DFT results

At the PBEsol+D3(BJ) level, methane (CH4) (space group I-43m) (at 0.5 GPa) shows a lowest ω_opt(Γ) (< 0 if imaginary) of 188.6 cm^-1.

According to r2SCAN, magnesium tin nitride (MgSnN2) (space group I-42d) (+2% uniaxial strain along [100], other dimensions held) has a ⟨dNN⟩ of 2.092 Å, a shortest center-to-vertex distance in the N coordination polyhedron of 2.085 Å and a maximum first-shell N–neighbour separation r_max of 2.111 Å.

At the r2SCAN level, CsScCdI6 (space group P312) shows a lowest ω_opt(Γ) (< 0 if imaginary) of 28.91 cm^-1, a mean high-frequency relative permittivity of 3.546, a n∞ (orientational average) of 1.883 and a birefringence (ne − no) of -0.245.

According to optPBE-vdW, Ga3AlP2Sb2 (space group P3m1) (+1% uniaxial strain along [11-20]) has a volume per atom of 25.8 A^3/atom.

At the HISS level, Al2In4NP5 (space group Pm) shows a volume per atom of 21.6 A^3/atom.

At the PBEsol level, BaCaZn2Al2 (space group P-3m1) shows a K0 of 45 GPa.

At the HSE06+D3(BJ) level, H3BOF4 (space group P-1) (at 1.5 GPa) shows a calculated VBM–CBM gap of 10.41 eV.

At the PBEsol level, Al3CuNiIr (space group P4mm) shows a lowest ω_opt(Γ) (< 0 if imaginary) of 108.1 cm^-1.

According to HSE06, Zn2Cd2Mg2SeS5 (space group P1) has an E_f of -1.09 eV per atom.

At the optB86b-vdW level, CrB-type niobium monoboride (+3% biaxial strain in the (010) plane) shows a density of states within about 0.2 eV of the Fermi energy of 0.235 states/eV per atom, a mean Fermi speed of 5.453 10⁵ m/s, an energy relative to the unstrained structure of 37.07 meV per atom and a mean in-plane stress (negative in compression) of 16.48 GPa.

At the PBEsol on HSE06 bands + SOC level, rock-salt ZnO (space group Fm-3m) shows a direction-averaged μe at 300 K of 400.4 cm2/V·s, a μe along the stress axis at 300 K of 400.4 cm2/V·s and a μn (⊥ stress, avg., 300 K) of 400.4 cm2/V·s. Measurements on ZnO (wurtzite, P63mc) find an electron mobility of 200 cm²/(V s) (bulk).

At the AM05 level, lanthana (La2O3) (space group R-3c) shows an E_f of -3.39 eV per atom. As measured, La2O3 (trigonal, P-3m1) has a formation enthalpy of -1793 kJ/mol.

According to PBEsol+D3(BJ), cubic perovskite CsHgF3 (space group Pm-3m) (-1.2% biaxial strain in the (111) plane) has an energy relative to the unstrained structure of 0.939 meV per atom and a mean in-plane stress (negative in compression) of -0.557 GPa.

At the r2SCAN level, smithsonite (ZnCO3) (space group R-3c) (-2% biaxial strain in the (11-20) plane) (remark: without LO-TO splitting) shows a highest phonon wavenumber at q = 0 (without LO–TO splitting) of 1433 cm^-1. Measurements on unstrained ZnCO3 (R-3c) find a highest zone-centre phonon of 1408 cm⁻¹ (powder, Raman).

At the HSE06 level, ZnScZr2 (space group P4mm) shows a calculated VBM–CBM gap of 0.00 eV.

According to PET-OMAD-S (machine-learned potential), HfLuGe4 (space group Pm) has a K0 of 96 GPa.

According to SevenNet-l3i5 (machine-learned potential), ordered Ta0.5Nb0.5W (space group C2/m) has an E_f of -0.07 eV per atom.

At the DSH level, stannous oxide (SnO) (space group P2_13) shows a calculated VBM–CBM gap of 3.01 eV. In the lab, SnO (P4/nmm) shows a band gap of 0.7 eV.

At the r2SCAN level, GaCdCsCl6 (space group P312) shows a volume per atom of 32.2 A^3/atom.

According to MACE-MPA-0+D3(BJ) (machine-learned potential), NbLaSr2O6 (space group R-3) has a volume per atom of 15.4 A^3/atom.

At the PBEsol level, TiVC (space group R-3m) shows a ρλ figure of merit for c-axis transport of 27.22 10⁻¹⁶ Ω m².

According to WC, AuPd6Pt (space group Fm-3m) has a density of states within about 0.2 eV of the Fermi energy of 1.642 states/eV per atom.

At the PBEsol level, MoIr3 (space group Pm-3m) shows a volume per atom of 14.3 A^3/atom. When MoIr3 (P63/mmc) is measured, the volume is 14.29 Å³/atom (diffraction).

According to MACE-MPA-0 (machine-learned potential), In4AuPd2 (space group C2/m) (remark: without LO-TO splitting) has a highest phonon wavenumber at q = 0 (without LO–TO splitting) of 147 cm^-1.